Computed values

S2SeSnZn2 [No. 156]
functional: HSEsol
theoretical band gap: 1.99 eV

LaAuSn [P63mc], +2% biaxial strain in the (0001) plane, other dimensions held
functional: HSE06 hybrid DFT
theoretical band gap: 0.00 eV

Cu2HgSe4Si [No. 121]
functional: HISS
theoretical band gap: 1.51 eV

MgO3Zn2 [No. 119], biaxially strained by -1.5% in the (110) plane
functional: mBJ
theoretical band gap: 3.25 eV
observed: MgO3Zn2 (alloy, P63mc): band gap = 3.99 eV (film, optical transmission)